Simulation summary

MnPd5 in Amm2, -0.75% uniaxial strain along [100]; DFT-r2SCAN; volume: 14.9 Å³ per atom
Cu₂ThSb₂ in P3̄m1, trigonal, +0.75% biaxial strain in the (0001) plane; DFT-r2SCAN; lattice parameter a: 4.453 Å; c: 6.936 Å; crystallographic density D_x: 8.400 g/cm³; average nearest-neighbour interatomic distance: 2.713 Å; shortest Th–neighbor distance in the first coordination shell: 3.213 Å; longest Th–X distance (X = first-shell neighbor): 3.398 Å
lead molybdate in I4₁/a, tetragonal, at 16 GPa; SCAN; calculated energy gap: 1.87 eV
PtCr₂WP in P4/mmm, tetragonal; DFT-r2SCAN; compression modulus: 125 GPa
CoY₄Te₃ in Cmmm, orthorhombic; SevenNet-l3i5 (machine-learned potential); lowest zone-center optical phonon frequency (negative if imaginary): 31.16 cm⁻¹
Sn₅GaMn₆Zr in P6̄m2, hexagonal; HSE12s; DOS near E_F (about ±0.4 eV): 0.378 states/eV per atom; degree of spin polarisation around E_F: -26.21 %; maximum site-projected spin moment: 4.364 μB
LaAuSbBi in Pmm2, orthorhombic; DFT-r2SCAN; volume: 27.3 Å³ per atom
IrGe in Pnma; DFT-r2SCAN; Debye temperature derived from elastic moduli: 297.4 K; vs measured: Debye temperature 158 K (orthorhombic MnP-type, ceramic, calorimetric, low-temperature specific heat fit below 6 K)
Al₂Ti₆O in P3̄m1, trigonal; DFT-r2SCAN; formation energy from the elements: -0.94 eV/atom
Ir₈Fe in I4/mmm, tetragonal; DFT-PBEsol; compression modulus: 355 GPa
InV₅ in Cmmm, orthorhombic; DFT-PBEsol; volume: 14.2 Å³ per atom
Co₃W in R3̄m, rhombohedral, on the lattice of NbCo3; DFT-r2SCAN; magnetic moment per atom: 0.37 μB per atom
RbAsH₄ in C2, monoclinic; PET-OMat-S (machine-learned potential) (remark: doubtful: it relaxed to a cell whose proportions differ from the given one's by over 8%); formation energy from the elements: 0.02 eV/atom
MnIr2Al3 in P4/mmm; optB86b-vdW (remark: doubtful: it includes the strain energy of another functional's geometry); formation energy from the elements: -0.71 eV/atom
NbWCN in Pm, -1% biaxial strain in the (001) plane; rev-vdW-DF2; DOS near E_F (about ±0.2 eV): 0.298 states/eV per atom
MnPdPtO6 in P-31c; r2SCAN+rVV10; volume: 11.0 Å³ per atom